Experimentally, K2SiF6 (Fm-3m) has a volume of 14.95 Å³/atom (298 K, diffraction). We ran r2SCAN on cubic K2SiF6 (Fm-3m) and found that its V/N is 14.2 A^3/atom. When CdTe (F-43m) is measured, the volume is 34.01 Å³/atom (diffraction). When CdTe (P4$_{2}$/mnm, No. 136) is calculated with PBEsol, the V/N is 35.7 A^3/atom.